Simulation summary

| Formula | Space group | System | Functional | Remark | Result | experimental value |
|---|---|---|---|---|---|---|
| chalcopyrite AgInSe2 | I-42d | - | PBEsol+D3(BJ) | - | energy of formation -0.29 eV per atom | formation enthalpy -0.6265 eV/atom |
| Ba2 Ca8 Cd1 Zn1 | I4/mmm | - | r²SCAN+SOC | - | energy of formation -0.07 eV per atom | - |
| BaCaPI | R3m | - | AM05 | - | volume 33.8 Å³ per atom | - |
| Ga1 Hf1 Pd1 | P-6m2 | - | PET-OMat-S (machine-learned potential) | - | elastic constant C44 41.73 GPa; highest zone-centre vibration of the computed cell 218.8 cm⁻¹; Poisson's ratio (Hill average) 0.339; longitudinal speed of sound in a polycrystal 4.026 km/s; transverse speed of sound in a polycrystal 1.989 km/s; elastic Debye temperature 257.4 K | - |
| As1 Bi4 Ga3 In2 | Imm2 | - | PET-OMat-S (machine-learned potential) | - | shear modulus (Hill average) 17.98 GPa; Young's modulus (Hill average) 46.10 GPa; Poisson's ratio (Hill average) 0.282; longitudinal speed of sound in a polycrystal 3.006 km/s; transverse speed of sound in a polycrystal 1.655 km/s; elastic Debye temperature 169.3 K | - |
| Bi2 Li2 Pb1 Sr1 | P-3m1 | - | TASK | - | onset of strong absorption (10 per μm) 1.329 eV; reflectance at 589 nm 53.27 %; refractive index at 589 nm 5.205; extinction coefficient at 589 nm 2.459; refractive index at 193 nm 1.274; extinction coefficient at 193 nm 1.455 | - |
| K2C4N4IBr | C2/m | - | HSE06 | - | calculated band gap 5.86 eV | - |
| As2 Mg1 Sn2 | C2/m | - | PBEsol | - | density of states within about 0.4 eV of the Fermi level 0.281 states/eV per atom | - |
| V6Ga2C | Immm | - | r²SCAN | - | volume 12.7 Å³ per atom | - |
| N1 Sb1 Te1 | P2_1/c | - | HSE06+D3(BJ) | - | calculated band gap 1.10 eV | - |
| Cd2 Hg1 Mg1 Se4 | I-42m | (001) in-plane biaxial strain of +2.4% | OFR2 | - | energy relative to the unstrained cell 3.683 meV/atom; mean in-plane stress, positive in tension 0.883 GPa | - |
| FePt | P4/nmm | - | PBEsol | - | volume 13.4 Å³ per atom | FePt (P4/mmm): volume 13.70 Å³/atom (diffraction) |
| N2 Sc1 Y1 | P2/m | - | PET-OMAD-S (machine-learned potential) | without LO-TO splitting | top optical phonon 637 cm⁻¹ | - |
| Ba2MgB2S6 | C2/m | - | PBEsol | - | calculated band gap 1.63 eV | - |
| Al5 C3 N1 | P6_3mc | [11-20] axis strained uniaxially by +1% | r²SCAN | without LO-TO splitting | top optical phonon 894 cm⁻¹ | unstrained Al5 C3 N1 (P63mc): highest zone-centre phonon 855 cm⁻¹ (powder, Raman backscattering) |
| BiSb5WO12 | P1 | - | r²SCAN | doubtful | mean electron mass 1.19 electron masses | - |
| SrCoO6Br | P312 | - | r²SCAN | - | energy of formation -1.00 eV per atom | - |
| In4P3Sb | R3m | - | r²SCAN50 | - | calculated smallest direct gap 2.025 eV | - |
| Au6In | P4/mmm | on the lattice of Au6Ag | HSE06 | - | calculated band gap 0.00 eV | - |
| Pd6In3HfGa2 | Cmmm | - | SevenNet-0 (machine-learned potential) | - | energy of formation -0.60 eV per atom | - |
| half-Heusler TiCoAs | F-43m | - | HSE06 | - | calculated band gap 1.75 eV | - |
| Cd2 Hg3 S3 Se2 | Imm2 | - | PBEsol | - | lowest optical phonon at the zone centre (negative if imaginary) 22.02 cm⁻¹ | - |
| B5 N4 Sb1 | I-4 | - | PET-OMAD-S (machine-learned potential) | - | bulk modulus 218 GPa | - |
| Al5 As2 N3 | R3m | - | PET-OMat-S (machine-learned potential) | without LO-TO splitting | top optical phonon 762 cm⁻¹ | - |
| Au8 Nb1 Pt2 Ta1 | C2/m | - | PET-OMat-S (machine-learned potential) | - | volume 17.4 Å³ per atom | - |
| P1 Sr1 | Immm | cell parameters taken from SrAs | HSE06 | - | calculated smallest direct gap 1.209 eV | - |
| Al3 Ga1 Gd1 | Fmm2 | - | r²SCAN | - | density of states within about 0.4 eV of the Fermi level 0.454 states/eV per atom; spin polarisation near the Fermi level -0.49 %; highest zone-centre vibration of the computed cell 387.4 cm⁻¹; largest spin moment on one atom 7.196 μB | - |
| Mn3 Pb1 | P6_3/mmc | - | r²SCAN | - | lowest optical phonon at the zone centre (negative if imaginary) 68.56 cm⁻¹ | - |
| Ag1 Co2 Ru1 | P3m1 | 6 GPa | PBEsol+SOC | - | density of states within about 0.2 eV of the Fermi level 0.950 states/eV per atom; largest spin moment on one atom 1.675 μB; largest orbital moment on one atom, in size 0.096 μB | - |
| cubic CdS | F-43m | [111] axis strained uniaxially by +2.4% | PBEsol | without LO-TO splitting | top optical phonon 229 cm⁻¹ | CdS (F-43m): highest zone-centre phonon 246 cm⁻¹ (film, 4.1 nm, 100 K, in situ resonant Raman) |
| Ge3 Sn1 | Cm | - | r²SCAN | - | lattice constant a 7.241 Å; lattice constant b 4.181 Å; lattice constant c 7.248 Å; density 5.402 g/cm³; mean distance to the nearest neighbour 2.510 Å; mean distance from Ge to its 4 nearest neighbours 2.546 Å | - |
| B1 Ru1 | Immm | - | PET-OMAD-S (machine-learned potential) | - | elastic Debye temperature 561.6 K | - |